DFT results

r2SCAN+rVV10 run on K2AuSb (space group Cmcm), neutral Au vacancy, Au-rich finished: energy of formation = 1.33 eV
RPBE run on PtBiSb (space group P2₁3, no. 198) (remark: on (100)) finished: EDL capacitance calculated with the RPBE functional = 15.5 μF/cm², PZC (RPBE) = -0.46 V
HSE run on NaYOsH₆ (space group F-43m, no. 216) finished: computed VBM–CBM gap = 4.08 eV
r2SCANh run on Be₈SnGe₇As₄P₁₂ (space group P1, no. 1) finished: net magnetic moment μ = 0.00 Bohr magnetons per atom
r2SCAN+U run on NiGeO3 (space group R-3) finished: largest atom-resolved magnetic moment = 1.70 μ_B, magnetic polarization J = 0.00 T, energy by which FM order is favored over the best competing order = -3 meV per magnetic atom
r2SCAN+rVV10 run on Zn₃TeSe₂ (space group Cc, no. 9) (remark: no self-trapped carrier was found) finished: energy gain upon hole self-trapping = 0.00 eV
r²SCAN run on BaZr₂F₁₀ (space group C2/c, no. 15) finished: computed VBM–CBM gap = 6.79 eV
r²SCAN run on Co₃Sn₇(111) surface (space group Im-3m, no. 229), without spin polarization finished: E_surf = 0.64 J/m²
r²SCAN run on SrAg4Al6 (space group P-6m2) finished: crystal density = 5.48 g/cm^3, energy above the lowest-energy combination of other phases = 17 meV/atom, cohesion energy = 3.33 eV per atom, total density of states (TDOS) at EF = 0.27 per eV per atom
DFT-LDA run on CaGa₅ (space group P6/mmm, no. 191) finished: ΔEf = -0.20 eV per atom
HSE run on Hg₂Cd₂ZnTe₅ (space group I-4m2, no. 119) finished: volume per atom = 34.1 Å^3/atom
DD-RSH-CAM run on C₃H₄O₂N₂ (space group C2/c, no. 15) finished: computed bandgap difference (lowest direct − fundamental, DD-RSH-CAM) = 0.00 eV
r2SCAN+rVV10 run on CdZn₃Te₄ (space group P-4m2, no. 115) finished: net magnetic moment μ = 0.00 Bohr magnetons per atom
r²SCAN run on Heusler Co₂FeSi(211) surface finished: E_surf = 2.66 J/m²
r²SCAN run on ZrTiInN(10-10) surface (space group P-3m1, no. 164) finished: work function φ = 3.79 eV
the study of a defect (r2SCAN, against HSE06's band edges) run on Hf₃ZrO₈ (space group P-1, no. 2), F interstitial defect (Fᵢ) finished: energy of formation of the defect with the Fermi energy at the gap centre, in the growth limit that favours it = 1.14 eV, energy to form the interstitial from its elemental reservoir at a mid-gap Fermi level = -1.66 eV
r²SCAN run on BaAl2O(BO3)2 (space group R32), (0001) surface finished: ionization potential (IP) = 3.96 eV
r²SCAN run on Fe₄Al₃Ge(104) surface (space group P4/mmm, no. 123) finished: E_surf = 1.54 J/m²
r2SCAN+rVV10 run on Mg₄CdTe₅ (space group P3m1, no. 156) finished: crystal density = 4.18 g/cm^3, energy above the lowest-energy combination of other phases = 1 meV/atom, cohesion energy = 3.04 eV per atom
HSE run on KNbO₃ (space group Amm2, no. 38) finished: ΔEf = -2.60 eV per atom; vs measured: formation enthalpy = -1336 kJ/mol, or -2.769 eV/atom (orthorhombic perovskite, powder, 298 K, oxide melt solution calorimetry with thermochemical cycle)
r2SCAN+rVV10 run on Sc₄ZrO(110) surface (space group C2/c, no. 15) finished: E_surf = 1.56 J/m²
RPBE run on Y2Zn7Al (space group P-4m2), (112) surface finished: RPBE adsorption energy of N = -0.71 eV
r²SCAN run on Ho₂NiAl₈ (space group P4/mmm, no. 123) finished: ΔEf = -0.48 eV per atom
r²SCAN run on MgAl₂S₄ (space group Pnma, no. 62) finished: crystal density = 2.56 g/cm^3, energy above the lowest-energy combination of other phases = -31 meV/atom, cohesion energy = 4.35 eV per atom
r2SCAN, against HSE06's band edges run on Al₅C₃N (space group P6₃/mmc, no. 194), Co interstitial defect (Coᵢ) finished: donor ionisation energy (EC − ED) = 0.40 eV, deepest defect transition level, from the nearer of the VBM and CBM = 0.73 eV
r²SCAN run on AgMg₂GaTe₄(001) surface (space group I-4, no. 82) finished: E_surf = 0.41 J/m²
r²SCAN run on half-Heusler ScNiBi finished: ΔEf = -0.70 eV per atom
r²SCAN run on Lu4Al2O9 (space group P21/c), (001) surface finished: E_surf = 1.34 J/m²
r²SCAN run on Zr₂AlB₆ (space group P6/mmm, no. 191), dilute Cu impurity finished: dissolution energy of copper = 1.30 eV, E_sol(Cu) at the solubility limit = 1.93 eV, change in supercell volume due to one Cu atom = -3.5 Å3, heat of solution at saturation minus that from the element = 0.63 eV
r²SCAN run on GeSiO4 (space group Cmmm), (110) surface finished: E_surf = 1.29 J/m²
r2SCAN+rVV10 run on BaEu₇Er₈Te₁₆ (space group R-3m, no. 166) finished: crystal density = 7.67 g/cm^3, energy above the lowest-energy combination of other phases = 9 meV/atom, total density of states (TDOS) at EF = 0.43 per eV per atom
r²SCAN run on LaNiGe₂ (space group Cmcm, no. 63) finished: net magnetic moment μ = 0.00 Bohr magnetons per atom